Simulation summary

Calculations on Sc2O2Se (No. 139) (at 6 GPa) with HSEsol yield a calculated direct band gap of 3.188 eV.
With GGA-PBE, we obtain for ferroelectric orthorhombic ZrO2 (-1.5% uniaxial strain along [010]) a calculated direct band gap of 3.926 eV. Experiment gives unstrained ZrO2 (monoclinic, P21/c) a smallest direct gap of 5.3 eV (electron energy loss spectroscopy).
Calculations on calcite-type ScBO3 (No. 167) (+3.6% shear strain between [0001] and [1-100]) with HSEsol yield a calculated direct band gap of 6.277 eV.
Calculations on MgCdZn4O6 (No. 156) (+1.5% uniaxial strain along [1-100], other dimensions held) with HSE06@PBE yield a calculated direct band gap of 1.786 eV.
Calculations on cubic perovskite PbSnO3 (No. 221) (at 4 GPa, started as Pmmm) with GW (G0W0@PBE) yield a calculated direct band gap of 4.253 eV. When PbSnO3 (Fd-3m) at ambient pressure is measured, the band gap is 2.8 eV (powder, UV-vis diffuse reflectance).
With WC, we obtain for gamma-HMnO2 (No. 14) (at 8 GPa) a calculated direct band gap of 0.743 eV.
With PBE0, we obtain for SiGe (R3m) (+1% biaxial strain in the (0001) plane) a calculated direct band gap of 1.631 eV.
Calculations on a 2D slab of PbCl2 (+0.5% uniaxial strain along a shortest lattice vector) with HSE yield a calculated direct band gap of 4.737 eV.
Calculations on a 2D slab of BiAsSe2Te (-1% biaxial strain in its plane) with LDA yield a calculated direct band gap of 1.037 eV.
With SCAN, we obtain for a 2D slab of ZnCl2 a calculated direct band gap of 5.385 eV.
Calculations on TiSn2GeO8 (Cmm2) with TASK yield a calculated direct band gap of 3.018 eV.
With HSE, we obtain for ZnSnO2 (No. 99) a calculated direct band gap of 2.564 eV.
Calculations on ordered Hf0.5Zr0.5O2 (No. 115) (-0.75% biaxial strain in the (001) plane) with GW (G0W0@PBE) yield a calculated direct band gap of 6.011 eV.
Calculations on cubic WO3 with HSE06@PBE yield a calculated direct band gap of 3.204 eV. Experiment gives WO3 (P21/c) a smallest direct gap of 3.5 eV (direct optical gap, photoelectrochemical).
Calculations on SnHf2O6 (No. 5) with HSE06+D3(BJ)-ATM yield a calculated direct band gap of 5.308 eV.
Calculations on ordered PbZr0.5Ti0.5O3 (No. 87) (-1.5% biaxial strain in the (001) plane) with GGA-PBEsol yield a calculated direct band gap of 2.131 eV.
With r2SCAN+D3(BJ), we obtain for rutile GeO2 (-1% biaxial strain in the (100) plane) a calculated direct band gap of 2.523 eV. Experiment gives unstrained GeO2 (rutile, P42/mnm) a band gap of 4.68 eV.
With LDA, we obtain for trigonal Se (-3.6% biaxial strain in the (10-10) plane, other dimensions held) a calculated direct band gap of 0.600 eV. When unstrained Se (P3221) is measured, the smallest direct gap is 1.95 eV (at an unstated temperature).
With HSE06@PBE, we obtain for ilmenite NaSbO3 (R-3) (+2.4% biaxial strain in the (0001) plane) a calculated direct band gap of 3.995 eV. In experiments on unstrained NaSbO3 (ilmenite, R-3), the band gap is 3.6 eV.
With PBEsol+U, we obtain for ordered Mg0.5Zn0.5Se0.5Te0.5 (No. 25) a calculated direct band gap of 1.297 eV.
Calculations on SiO2 (No. 141) with HSE06@PBE yield a calculated direct band gap of 8.566 eV. As measured, SiO2 (P42/mnm) has an optical gap of 8.75 eV (single crystal, 290 K, optical absorption threshold).
Calculations on B-Ta2O5 (C2/c) (-1.2% biaxial strain in the (001) plane) with HSE06@PBE yield a calculated direct band gap of 5.315 eV. As measured, unstrained Ta2O5 (Amm2) has a band gap of 4.0 eV (powder, diffuse reflectance).
Calculations on MgSnO3 (No. 99) with GW (G0W0@PBE) yield a calculated direct band gap of 2.956 eV.
With GGA-PBE, we obtain for ZrSiC2 (No. 156) (-2% biaxial strain in the (0001) plane) a calculated direct band gap of 0.655 eV.